First-principles data

Si4Ge3Sn (Cmm2) by HSE06 -> calculated widest gap near the Fermi level 0.618 eV, calculated gap between filled and empty levels 0.618 eV
LiBaBi (P63/mmc), neutral hydrogen interstitial defect, 24 atoms per supercell by HSE06 -> calculated widest gap near the Fermi level 1.055 eV, calculated gap between filled and empty levels 0.000 eV
Ge4SSe3 (Pm), neutral selenium self-interstitial, 32 atoms per supercell by HSE06 -> calculated widest gap near the Fermi level 1.353 eV, calculated gap between filled and empty levels 1.353 eV; vs observed: GeS0.25Se0.75 (alloy, Pnma): band gap = 1.27 eV (nanostructure, diffuse reflectance)
PoSbBr (P3m1), tantalum substitutional on polonium, site fraction 1/9 by HSE12 (remark: doubtful) -> calculated widest gap near the Fermi level 1.509 eV, calculated gap between filled and empty levels 1.509 eV
CdMnBr4 (R-3m), neutral hydrogen interstitial defect, 24 atoms per supercell by HSE06 -> calculated widest gap near the Fermi level 2.801 eV, calculated gap between filled and empty levels 2.801 eV, net spin moment of the cell 19 μB, largest spin moment on one atom 4.577 μB
InGaSe2 (Pmm2), cadmium substitutional on gallium (site 2 of 2), site fraction 1/8 by r2SCAN+rVV10 -> calculated widest gap near the Fermi level 0.664 eV, calculated gap between filled and empty levels 0.000 eV
NaLiPo (P4/nmm), zinc substitutional on lithium, site fraction 1/8 by optB88-vdW -> calculated widest gap near the Fermi level 0.659 eV, calculated gap between filled and empty levels 0.000 eV
Mg3BN3 (P4/mmm) by HISS -> calculated widest gap near the Fermi level 2.033 eV, calculated gap between filled and empty levels 2.033 eV
Nd2Sn2O7 (Fd-3m) by HSE06 -> calculated widest gap near the Fermi level 4.584 eV, calculated gap between filled and empty levels 4.584 eV, largest spin moment on one atom 2.885 μB; vs observed: band gap = 3.5 eV (pyrochlore), ordered moment = 1.708 μB (pyrochlore, powder, for Nd, 0.06 K, quoted from earlier experiment)
Ca2VO3 (C2/m), neutral O vacancy (next to 3 Ca and 3 V), 48-atom cell by HSE06 -> calculated widest gap near the Fermi level 2.663 eV, calculated gap between filled and empty levels 2.663 eV, net spin moment of the cell 0.000 μB, largest spin moment on one atom 2.390 μB
NaCa2TlI6 (Amm2) by HSE03 -> calculated widest gap near the Fermi level 4.127 eV, calculated gap between filled and empty levels 4.127 eV
Zr2Sn2S3Se5 (P3m1) by HSE06 -> calculated widest gap near the Fermi level 0.979 eV, calculated gap between filled and empty levels 0.979 eV
Bi4Ta2O11 (P-1) by ωB97X -> calculated widest gap near the Fermi level 9.024 eV, calculated gap between filled and empty levels 9.024 eV
HfTi5N4O6 (Cm), germanium substitutional on titanium (site 2 of 5), site fraction 1/15 by DD-RSH-CAM -> calculated widest gap near the Fermi level 3.652 eV, calculated gap between filled and empty levels 3.652 eV
alpha-WO3 (P4/nmm), rhodium substitutional on tungsten, site fraction 1/8 by DD-PBE0 -> calculated widest gap near the Fermi level 0.820 eV, calculated gap between filled and empty levels 0.124 eV, net spin moment of the cell 3 μB, largest spin moment on one atom 0.948 μB; vs observed: undoped WO3 (P21/c): band gap = 2.68 eV (bulk)
Ir3In7 (Im-3m) by HSEsol -> calculated widest gap near the Fermi level 0.291 eV, calculated gap between filled and empty levels 0.291 eV
InGaAl4P6 (P3m1) by HSE06 -> calculated widest gap near the Fermi level 1.815 eV, calculated gap between filled and empty levels 1.815 eV
Ag3PSe4 (Pmn21), Au substituting for P, 1 in 4 by r2SCAN+rVV10 -> calculated widest gap near the Fermi level 0.372 eV, calculated gap between filled and empty levels 0.000 eV
Ga4P2AsSb (Pm), neutral Ga-on-P antisite (site 1 of 2), 32-atom cell by HSE06 -> calculated widest gap near the Fermi level 0.203 eV, calculated gap between filled and empty levels 0.000 eV
Ga5Al2PAs6 (I-4m2), Sn substituting for As (site 2 of 3), 1 in 12 by HSE06 (remark: doubtful: the cell isn't fully relaxed) -> calculated widest gap near the Fermi level 0.897 eV, calculated gap between filled and empty levels 0.000 eV
AgBC4N4 (P-43m), gold substitutional on boron, site fraction 1/4 by AM05 -> calculated widest gap near the Fermi level 2.907 eV, calculated gap between filled and empty levels 2.907 eV
BeZn6S4Te3 (Cm) by HSE06 -> calculated widest gap near the Fermi level 2.001 eV, calculated gap between filled and empty levels 2.001 eV
In4AlP4Sb (I-4m2), arsenic substitutional on phosphorus (next to 4 In), site fraction 1/12 by r2SCAN -> calculated widest gap near the Fermi level 0.663 eV, calculated gap between filled and empty levels 0.663 eV
YScO3 (Imma), Ba substituting for Y, 25% Ba by DD-r2SCANH -> calculated widest gap near the Fermi level 3.929 eV, calculated gap between filled and empty levels 2.173 eV, net spin moment of the cell 1 μB, largest spin moment on one atom 0.806 μB; vs observed: YScO3 (amorphous): band gap = 6.0 eV (film)
CoFCl, neutral chlorine monovacancy in a sheet, 36 atoms per supercell by HSE06 -> calculated widest gap near the Fermi level 0.844 eV, calculated gap between filled and empty levels 0.414 eV, net spin moment of the cell 35 μB, largest spin moment on one atom 2.535 μB
Co2B2O5 (P-1), aluminum substitutional on cobalt (site 2 of 2), site fraction 1/8 by HSE06 -> calculated widest gap near the Fermi level 1.979 eV, calculated gap between filled and empty levels 1.979 eV, net spin moment of the cell 20 μB, largest spin moment on one atom 2.690 μB
FeTa2O6 (C2/m) by HSE06 (remark: doubtful) -> calculated widest gap near the Fermi level 3.094 eV
Ag2HgSiS2Se2 (C2), oxygen substitutional on sulfur, site fraction 1/8 by vdW-DF3-opt1 -> calculated widest gap near the Fermi level 0.268 eV, calculated gap between filled and empty levels 0.268 eV
YSeF (P21/m), phosphorus substitutional on selenium (site 4 of 4), site fraction 1/16 by PBE0 (remark: doubtful: the run may have ended in a false, metastable or unconverged electronic or spin state) -> calculated widest gap near the Fermi level 2.410 eV, calculated gap between filled and empty levels 0.462 eV
SrLaAgS2Te (Cmcm) by HSE06 -> calculated widest gap near the Fermi level 1.796 eV, calculated gap between filled and empty levels 1.796 eV
SiO2 (P1), niobium substitutional on silicon (site 2 of 4), doped with 25% niobium by GW (G0W0 from r2SCAN) (remark: doubtful) -> calculated widest gap near the Fermi level 4.098 eV; vs observed: undoped SiO2 (phase not stated): band gap = 9.0 eV (300 K)
In2GaN3 (P-4m2), neutral indium monovacancy (site 2 of 3), 48 atoms per supercell by HSE06 -> calculated widest gap near the Fermi level 0.653 eV, calculated gap between filled and empty levels 0.653 eV, net spin moment of the cell 3 μB, largest spin moment on one atom 0.741 μB